crystal, symmetry, case, theory, remark, highest phonon wavenumber at q = 0 (without LO–TO splitting) [cm-1], measured
cubic cadmium(II) sulfide, "F4̄3m, No. 216", -1% uniaxial strain along [001], PBEsol, without LO-TO splitting, 236, "CdS (F-43m): highest zone-centre phonon 246 cm⁻¹ (film, 4.1 nm, 100 K, in situ resonant Raman)"
GaP (gallium(III) phosphide), "R3̄m, No. 166", "+2% biaxial strain in the (11-20) plane, other dimensions held", PBEsol, without LO-TO splitting, 434, "unstrained GaP (zinc blende, F-43m): highest zone-centre phonon 367 cm⁻¹ (Raman spectroscopy)"
CsRbPb2I6, P4/mmm, -, PBEsol, without LO-TO splitting, 119, -
LaScY₂O₆, "P3m1, No. 156", -, SevenNet-l3i5 (machine-learned potential), without LO-TO splitting, 573, -
TaVN2, P-6m2, -, PBEsol, without LO-TO splitting, 652, -
Cs₂AuCuO₂, "C2/m, No. 12", -, r2SCAN, without LO-TO splitting, 608, -
Sn₃Si₅, "P4̄3m, No. 215", -, PBEsol, without LO-TO splitting, 424, -
BePbN₂, "P6̄m2, No. 187", -, LDA, doubtful; without LO-TO splitting, 798, -